Computed values

PET-OMat-S (machine-learned potential) run on Mg4LaZn8 (space group C2/m), Mn substituting for Mg, 1 in 8 finished: energy of substitution = 0.65 eV
GGA-PBEsol run on V3B3C (space group Cmcm), (001) surface, 5.9 Å film finished: work function = 4.67 eV
HSE06 run on Mg3Sn5O8 (space group P4mm) finished: hole effective mass (harmonic mean over directions) = 1.450 m_0
HSE06 run on TlCNS (space group Pbcm), (010) surface, 13.3 Å film finished: calculated energy band gap = 2.85 eV
GGA-PBEsol run on ScZr4N5 (space group I4/m), (110) surface, 20.3 Å film finished: electronic DOS in a window of about ±0.2 eV centered on the Fermi energy = 0.280 states/eV per atom
HSE06 run on AuAgC4N4 (space group P2/c), Cu-on-Ag substitution (Cu(Ag)), 1 in 4 finished: calculated largest energy gap near the Fermi level = 3.225 eV, calculated occupied-unoccupied gap = 3.225 eV
GGA-PBEsol run on CsK2I2Br (space group Cmmm) finished: mean electronic dielectric constant ε∞ = 2.798, long-wavelength refractive index n∞ averaged over polarisation directions = 1.673
GGA-PBEsol run on SrCa3Pd2Ni2As8 (space group Cm) finished: ΔHf = -0.74 eV atom⁻¹
r²SCAN run on Sc4Ru3In (space group P4/mmm), Mg substituting for Sc, 1 in 16 finished: electronic DOS in a window of about ±0.4 eV centered on the Fermi energy = 0.498 states/eV per atom
GGA-PBEsol run on Ca6Pt5Ag (space group Cmmm) finished: volume per atom = 20.8 Å^3/atom
WC run on Ta7Nb5Cr4 (space group P-43m) finished: calculated energy band gap = 0.00 eV
LDA run on K2NaGa3Te6 (space group C2/m) finished: electronic DOS in a window of about ±0.4 eV centered on the Fermi energy = 0.392 states/eV per atom
GGA-PBEsol run on Zr8Au (space group I4/mmm), (001)-oriented surface, 8.4 Å film finished: electronic DOS in a window of about ±0.2 eV centered on the Fermi energy = 1.100 states/eV per atom
HISS run on PbF3, (001) film, about 9 Å thick, with Br for the outermost F finished: electron affinity χ = 4.96 eV
HSE06 run on CoCuAl3 (space group R3m) finished: calculated energy band gap = 0.00 eV
r2SCAN+SOC run on Ti2MoPd (space group Fm-3m) finished: volume per atom = 15.4 Å^3/atom
r²SCAN run on FeCo3Si4 (space group R3) finished: electronic DOS in a window of about ±0.4 eV centered on the Fermi energy = 0.426 states/eV per atom, degree of spin polarisation around EF = -44.33 %, maximum local spin moment = 0.825 μ_B
r2SCAN+D3(BJ)-ATM+SOC run on Zr2GaSb3 (space group P-4m2), W-on-Zr substitution (W(Zr)), 1 in 8 finished: electronic DOS in a window of about ±0.4 eV centered on the Fermi energy = 0.328 states/eV per atom
BEEF-vdW run on Cs4CrTe4 (space group I-42m), (110)-oriented surface, 5.3 Å film finished: electron affinity χ = 3.17 eV
HSE06 run on In4NP3 (space group P3m1), (11-20)-oriented surface, 4.0 Å film finished: electron affinity χ = 3.31 eV
LDA run on LaFeSi3 (space group I4mm), neutral La vacancy (V(La)), 25-atom cell (remark: doubtful: the average over energy may be far from the value at the Fermi level itself, and can even change the other way) finished: electronic DOS in a window of about ±0.4 eV centered on the Fermi energy = 0.581 states/eV per atom
HSE06 run on Cs2MoCl4I2 (space group I4/mmm), neutral Cl vacancy (V(Cl)), 36-atom cell finished: total spin moment ms of the cell = 9 μ_B, maximum local spin moment = 1.940 μ_B
r2SCAN+D3(BJ) run on TiSnSe4 (space group P2/c) finished: calculated minimum direct band gap = 0.176 eV
HSE06 run on monoclinic wolframite-type cupric tungstate (remark: not the ground state) finished: volume per atom = 11.0 Å^3/atom; vs measured: CuWO4 (P-1): volume 11.10 Å³/atom (diffraction)
MS1 run on Ca2AgIn (space group Pmma), (110) surface, 9.1 Å film finished: work function = 3.07 eV
BLYP run on Ba3Hf2MoO9 (space group P-3m1), neutral O vacancy (V(O)) (next to 1 Hf and 1 Mo), 30-atom cell finished: electronic DOS in a window of about ±0.4 eV centered on the Fermi energy = 0.190 states/eV per atom, degree of spin polarisation around EF = 65.51 %, total spin moment ms of the cell = 5.774 μ_B, maximum local spin moment = 2.195 μ_B
AM05 run on Sc4InSnC2 (space group P-6m2), (11-20)-oriented surface, 6.6 Å film (remark: doubtful) finished: electronic DOS in a window of about ±0.2 eV centered on the Fermi energy = 0.356 states/eV per atom
r2SCAN+SOC run on Ti5Mo3 (space group Pmm2), neutral Mo-on-Ti antisite defect (Mo(Ti)) (site 4 of 4), 32-atom cell finished: electronic DOS in a window of about ±0.4 eV centered on the Fermi energy = 1.325 states/eV per atom
LDA run on HfSnGe2O8 (space group Cmmm) finished: electron effective mass = 0.29 m_0
GGA-PBEsol run on ScRhAs (space group P-62m), (10-10) surface, 11.4 Å film finished: work function = 3.57 eV
HSE12 run on marrite (AgPbAsS3), (001)-oriented surface, 3.6 Å film finished: electron affinity χ = 3.19 eV
HSE06 run on CaC2N2S2 (space group P-1) finished: calculated largest energy gap near the Fermi level = 4.644 eV, calculated occupied-unoccupied gap = 4.644 eV